DFT results

LDA predicts that a neutral vacant P site (site 5 of 7) in InAl6P7 in Cm, monoclinic (42-atom cell, from the pure elements) (remark: doubtful: it includes the strain energy of another functional's geometry) has a formation energy of 4.36 eV. r²SCAN predicts that the (010) surface of Ga3AlN4 in Cm (4.7 Å film) has an ionization energy of 5.75 eV. AM05 predicts that Mn6IrPt in P-6m2, hexagonal (under +1% of biaxial strain in the (0001) plane) has a near-Fermi-level density of states (DOS, window half-width ≈ 0.4 eV) of 0.938 states/eV per atom. MACE-MPA-0 (machine-learned potential) gives Nb4C3N in Pm-3m a formation energy of -0.67 eV atom⁻¹. GGA-PBE predicts that a Zn dopant on an Al site in GaAlNP in R3m, rhombohedral (1 in 7) has a unit cell dimension a of 3.516 Å, a unit-cell parameter c of 17.72 Å, a mean distance between the dopant and the closest atom of 2.000 Å and a volume change per atom of -0.858 %. GGA-PBEsol gives a (101)-oriented Ni2B surface in I4/mcm, tetragonal (6.4 Å film) a work function Φ of 4.98 eV. GGA-PBEsol gives a (001)-oriented MoPt2-type VNi2 surface (18.8 Å film) a near-Fermi-level density of states (DOS, window half-width ≈ 0.2 eV) of 1.041 states/eV per atom. GGA-PBE gives a two-dimensional structure of ordered Sn0.5Ge0.5Te2 a mean distance to the closest neighbouring atom of 2.878 Å, a thickness d from the bottommost to the topmost atom of 3.589 Å, a unit cell dimension a of 3.957 Å, a lattice parameter b of 6.981 Å and a mean separation ⟨d⟩ between tellurium and its 3 closest neighbors of 2.905 Å. GGA-PBE predicts that TiRu2GeO8 in Immm has a near-Fermi-level density of states (DOS, window half-width ≈ 0.4 eV) of 0.496 states/eV per atom, a near-EF spin polarization of -3.60 %, a largest local spin magnetic moment μ_spin of 0.738 μB and a TiRu3O8–TiGe3O8 mixing energy (Immm endmembers as reference) of 60.96 meV/atom. PET-MAD-S 1.6 (machine-learned potential) gives InBP2 in P3m1, trigonal a volume of 18.1 A^3/atom. SevenNet-0 (machine-learned potential) predicts that a neutral vacant Ge site (site 1 of 4) in Ge2SiN4 in Pm, monoclinic (42-atom cell, from the pure elements) has a formation energy of 8.51 eV. GGA-PBEsol gives the (010) surface of Ta2O5 in Pmmn (13.0 Å film) a calculated lowest direct bandgap of 1.933 eV. As measured, bulk Ta2O5 (Amm2) has a band gap of 4.0 eV (powder, diffuse reflectance). GGA-PBE gives a slab model of the (101) surface of PdZn (about 9 Å thick, with Mg for the outermost Zn) a mean distance to the closest neighbouring atom of 2.629 Å, a thickness d from the bottommost to the topmost atom of 7.218 Å and a minimum distance d_min from a substitution site to any atom in the rest of the slab of 2.706 Å. GGA-PBEsol gives Ti substituting for Hf in HfVO4 in Cmmm (1 in 4) a near-Fermi-level density of states (DOS, window half-width ≈ 0.4 eV) of 0.422 states/eV per atom, a near-EF spin polarization of 98.15 %, a total spin magnetic moment of the cell of 4 μB and a largest local spin magnetic moment μ_spin of 0.822 μB. HSE06@PBE gives a two-dimensional structure of AlBr3 in C2/m, monoclinic (3 layers) an ionization energy of 7.72 eV. GGA-PBE predicts that a (100)-oriented FeB-type TiSi surface (6.5 Å film) has a work function Φ of 2.92 eV.